Simulation summary

[the Bethe-Salpeter equation (on r2SCAN's bands, from G0W0's gap)] tetragonal GeO2 (space group P4_12_12, tetragonal): calculated photon energy of the first bright exciton (counted from G0W0's gap) = 6.42 eV
[r2SCAN] cubic Cr3Pt (space group Pm-3n, cubic): largest atomic moment = 2.64 μB, magnetisation = 0.00 T, size of the spin polarisation at Fermi level = 0.0 %, lead of parallel spins over the best other order = -394 meV per magnetic atom
[HSE06] rhombohedral TlSbO3 (space group R-3, rhombohedral): volume = 20 Å³ per atom [experiment: TlSbO3 (P6322): volume = 17.40 Å³/atom (diffraction)]
[PBEsol] ScMgH4 (space group R-3m): phonon-limited resistivity at 300 K along the best direction = 15.78 μΩ cm, ratio of the highest to the lowest resistivity by direction = 1.89, resistivity at 300 K of a square wire 8 nm wide = 31.8 μΩ cm